Simulation summary

Within PBE, the hafnium zirconium titanium silicide HfZrTi2Si4 [No. 6] (biaxially strained by +1.2% in the (001) plane) is found to have a volume of 16.6 Å³/atom.
Experimentally, RuSi (P213) has a band gap of 0.26 eV (electrical transport). Within PBE, B20 ruthenium monosilicide is found to have a calculated smallest direct gap of 0.324 eV.
Ba2PCl [R-3m] was studied in HSE06@PBE, where its calculated band gap equals 1.70 eV.
the hafnium molybdenum chromium nitride Hf3Mo2CrN6 [No. 156] was studied in PW91 (remark: not the ground state), where its calculated band gap equals 0.00 eV.
aluminium nitride [No. 187] was studied in WC (remark: doubtful: it includes the strain energy of another functional's geometry), where its energy relative to the zinc blende structure equals 753.4 meV/atom.
Within PBEsol, Hf3Zr3O2 [C2] (-1% biaxial strain in the (001) plane) is found to have a calculated band gap of 0.00 eV.
Within PBEsol, a two-dimensional crystal of W2SSe3 (uniaxial strain of +1.6% in the sheet plane, transverse to the shortest primitive vector) is found to have a hole mass (harmonic mean over directions) of 0.432 m_e, an energy relative to the unstrained cell of 2.885 meV/atom and a uniaxial stress, positive in tension of 1.988 N/m.
Sn3SiO8 [No. 3] was studied in PET-OMat-S (machine-learned potential), where its volume equals 11.2 Å³/atom.